When TaN (P-62m) (at 6 GPa) is calculated with GGA-PBEsol, the DOS near E_F (about ±0.2 eV) is 0.095 states/eV per atom.
We ran LDA on MgCd4Se2Te3 (R3m) and found that its formation energy is -0.51 eV atom⁻¹.
When monoclinic Mg2Sb2S4BrCl (Cm, #8) is calculated with LDA, the V/N is 21.4 Å3/atom.
We ran GGA-PBEsol on rhombohedral Al3Pd4La (R-3m, #166) and found that its elastic modulus C33 is 156.7 GPa, its elastic modulus C44 is 39.35 GPa, its Poisson's ratio (Hill) is 0.331, its longitudinal wave speed c_L in a polycrystal is 4.769 km s⁻¹, its transverse sound velocity v_t of the polycrystalline aggregate is 2.398 km s⁻¹ and its Debye temperature Θ_D from the average sound velocity is 309.5 K.
We ran PBEsol+SOC on orthorhombic Al4Zn2Ce2SiGe (Amm2, #38) and found that its DOS near E_F (about ±0.2 eV) is 1.612 states/eV per atom, its highest spin magnetic moment among all atomic sites is 0.304 μB and its maximum absolute local orbital moment is 0.253 μB.
We ran GGA-PBEsol on trigonal Zn2Pt3Sb (P-3m1, #164) and found that its in-plane ρλ product is 12.25 10⁻¹⁶ Ω m², its c-axis resistivity–mean free path product is 13.01 10⁻¹⁶ Ω m², its Poisson's ratio (Hill) is 0.390, its longitudinal wave speed c_L in a polycrystal is 3.630 km s⁻¹, its transverse sound velocity v_t of the polycrystalline aggregate is 1.545 km s⁻¹ and its Debye temperature Θ_D from the average sound velocity is 206.4 K.
When hexagonal Ga5Ba (P6/mmm, #191) is calculated with PET-OMat-S (machine-learned potential), the elastic modulus C11 is 54.82 GPa, the elastic modulus C12 is 40.17 GPa, the elastic modulus C13 is 16.07 GPa, the elastic modulus C33 is 59.05 GPa and the elastic modulus C44 is -11.58 GPa.
We ran r2SCANh on monoclinic TiS2 (P21/c, #14) and found that its calculated E_g^dir is 1.147 eV.
We ran SevenNet-l3i5 (machine-learned potential) on monoclinic Sn4MgSe5 (C2/m, #12) (remark: without LO-TO splitting) and found that its maximum zone-center phonon frequency (no LO-TO splitting) is 188 cm^-1.
When Cd2Be2S3Se (Amm2) (at 10 GPa) is calculated with HSE, the calculated E_g^dir is 2.769 eV.
When orthorhombic SnPbSeS (Pmm2, #25) ((100) biaxial strain, ε = +3%) is calculated with BEEF-vdW, the lowest zone-centre optic mode frequency (negative when imaginary) is -107.7 cm^-1.
Measurements on ZrO2 (P42/nmc) at ambient pressure find a volume of 11.13 Å³/atom (diffraction). We ran GGA-PBEsol on t-ZrO2 (at 5 gigapascals) and found that its V/N is 10.8 Å3/atom.